First-principles data

crystal  space group  case  method  result  experiment
orthorhombic Ba2SiO4  Pnma  at 8 GPa  PBEsol  cell parameter a 7.366 Å; b 5.591 Å; unit cell dimension c 9.870 Å; D_calc 5.993 g/cm3; mean nearest-neighbour (NN) spacing 1.911 Å; distance from barium to the closest atom in its first coordination shell 2.605 Å  Ba2SiO4 (Pnma): a = 7.507, b = 5.811, c = 10.22 Å (powder XRD, on the paper's own axes); Ba2SiO4 (Pnma) at ambient pressure: density = 5.4 g/cm³
SnCdSe2  -  2D sheet  PBEsol  calculated Eg (direct) 1.729 eV  -